GaCoFe (I4mm, no. 107), (100) face, 5.7 Å film
functional: BEEF-vdW
density of states N(E) averaged over approximately EF ± 0.2 eV: 0.753 states/eV per atom
largest on-site spin moment: 2.510 μ_B

SnMn₂CaO₆ (R3, no. 146), Cd atom occupying a Mn lattice site (Cd_Mn) (site 2 of 2), 1 in 8
functional: r²SCAN
total spin magnetic moment of the cell: 27 μ_B
largest on-site spin moment: 4.159 μ_B

Ba2BiTaO6 (R-3), Al substituting for Bi, 1 in 4
functional: r2SCAN50
remark: doubtful: the cell isn't fully relaxed
calculated maximum gap around the Fermi energy: 6.755 eV
calculated energy of the lowest unoccupied state relative to the highest occupied state: 6.755 eV
observed: Ba2BiTaO6 (R-3): band gap = 3.2 eV (film, 40 nm, optical absorption)

GaFe₅ (C2/m, no. 12)
functional: r²SCAN
average volume per atom: 11.9 Å3/atom

Al₆Ir₅ (Immm, no. 71), (001) face, 19.0 Å film
functional: r²SCAN
surface formation energy: 1.89 J/m^2

Pd₄Rh (C2/m, no. 12)
functional: HISS
remark: doubtful: a missing or small moment may come from starting with too little spin, or none
density of states N(E) averaged over approximately EF ± 0.4 eV: 1.012 states/eV per atom

IrPdCuGa (F-43m), (110) surface, 10.6 Å film
functional: r2SCAN+SOC
density of states N(E) averaged over approximately EF ± 0.2 eV: 0.520 states/eV per atom

AlGa₄InAs₂N₄ (P1, no. 1)
functional: PBEsol
conduction-band effective mass: 0.12 m_e

Ga5PAs3Sb (Imm2), (010) surface, 4.0 Å film
functional: r2SCAN+D3(BJ)
IP: 5.00 eV

Te₂SeO₇ (Pmn2₁, no. 31)
functional: r2SCAN+D3(BJ)
calculated direct gap Eg,dir: 3.801 eV

Zr5Fe4Co (P4/mmm)
functional: HSE06
density of states N(E) averaged over approximately EF ± 0.2 eV: 0.513 states/eV per atom
spin polarization near the Fermi level: -3.89 %
largest on-site spin moment: 2.426 μ_B

AuY (Cmcm, no. 63), (100) face, 11.1 Å film
functional: r2SCAN+SOC
density of states N(E) averaged over approximately EF ± 0.2 eV: 0.724 states/eV per atom

Y5Ru2Ga (Fmmm), Al substituting for Ga, 1 in 4
functional: PBEsol
ΔE_sub: 0.57 eV

Zn₂SnCdTe₄ (C2/m, no. 12), (100) face, 6.8 Å film
functional: HSE06
density of states N(E) averaged over approximately EF ± 0.2 eV: 0.100 states/eV per atom

Ca2SnO4 (I4/mmm)
functional: rigid-ion Morse (force field)
average volume per atom: 13.7 Å3/atom
observed: Ca2SnO4 (Pbam): volume = 13.02 Å³/atom (diffraction)

Ge7S2Se2Te3 (Cm), neutral Se-on-S antisite (site 1 of 2), 56-atom cell
functional: r²SCAN
mean outward NN displacement Δr around the defect: 0.063 angstrom
maximum atomic displacement in the host lattice: 0.074 angstrom

delafossite CoPtO₂, Cu atom occupying a Pt lattice site (Cu_Pt), 1 in 7
functional: HSE06
remark: doubtful: the average over energy may be far from the value at the Fermi level itself, and can even change the other way
density of states N(E) averaged over approximately EF ± 0.4 eV: 0.050 states/eV per atom

alpha-As₂Te₃ (C2/m, no. 12), Re atom occupying a Te lattice site (Re_Te) (site 1 of 3), 1 in 18
functional: SCAN
remark: doubtful: it includes the strain energy of another functional's geometry
ΔE_sub: 2.62 eV

alpha-ZrI₂, 2D form, 4 layers
functional: LDA
remark: doubtful: the gap is so narrow that the bands may be inverted
conduction-band effective mass: 0.61 m_e

CuIr₃La₂P₄ (C222, no. 21), Mn atom occupying an Ir lattice site (Mn_Ir) (4-fold site), 1 in 9
functional: r2SCAN+rVV10
remark: doubtful: it includes the strain energy of another functional's geometry
ΔE_sub: -0.16 eV

FeYb₂S₄ (I4₁/amd, no. 141), Ag atom occupying a Fe lattice site (Ag_Fe), 1 in 4
functional: r²SCAN
remark: 4f moments left out
density of states N(E) averaged over approximately EF ± 0.4 eV: 0.199 states/eV per atom
spin polarization near the Fermi level: -98.11 %
total spin magnetic moment of the cell: 13 μ_B
largest on-site spin moment: 3.518 μ_B

MoWSe₂Te₂ (Cm, no. 8), 2D form, 1 layer
functional: optB88-vdW
calculated E_gap: 1.18 eV

Ga₃Pt₄MgSr₂ (P4̄m2, no. 115), neutral Ga vacancy (V_Ga) (8-fold site), 40-atom cell
functional: WC
density of states N(E) averaged over approximately EF ± 0.4 eV: 0.428 states/eV per atom

Ag₄SiGeTe₆ (Cm, no. 8)
functional: r²SCAN
mixing enthalpy with respect to Cmc21 Ag₂SiTe₃ and Cmc21 Ag₂GeTe₃: -0.260 meV atom⁻¹